La2Rh3Ag [R-3m] by LDA → density of states within about 0.2 eV of the Fermi energy 0.652 states/eV per atom
SrO$_{6}$Br$_{2}$ [C2/c], lattice fixed to that of BaO$_{6}$Br$_{2}$ by PBEsol (remark: doubtful: two programs disagree under PBEsol) → electron band mass 1.43 mₑ
GaInNAs [Cm] by PET-OMat-S (machine-learned potential) → polycrystalline shear modulus in the Voigt-Reuss-Hill approximation 37.83 GPa, Hill-averaged Young's modulus 98.00 GPa, ν (Hill average) 0.295, empirical-model Hv 5.713 GPa, polycrystalline P-wave velocity 4.725 km s⁻¹, polycrystalline transverse sound velocity 2.548 km s⁻¹
BiIn$_{2}$Ni$_{5}$ [I4/mmm] by HSE06 → calculated VBM–CBM gap 0.00 eV
Xe [P63/mmc] by LDA → harmonic average of the effective mass of holes over crystal directions 1.107 mₑ
Y3GaO6 [Cmc21], at 2.5 GPa by HSE06 → calculated VBM–CBM gap 5.47 eV [lab value: Y3GaO6 (Cmc21) at ambient pressure: band gap = 5.49 eV (powder, UV-visible absorption)]
Co$_{4}$NbGe$_{3}$ [I4/mmm] by HSE06 (remark: doubtful: it relaxed to a cell whose proportions differ from the given one's by over 8%) → density of states within about 0.2 eV of the Fermi energy 0.196 states/eV per atom, degree of spin polarisation around E$_{F}$ 71.37 %, elastic constant C$_{11}$ 210.1 GPa, elastic constant C$_{12}$ 128.3 GPa, elastic constant C$_{13}$ 131.1 GPa, elastic constant C$_{33}$ 264.3 GPa
Mn$_{5}$Mo$_{3}$ [P4/mmm] by PBEsol → formation energy per atom 0.12 eV atom⁻¹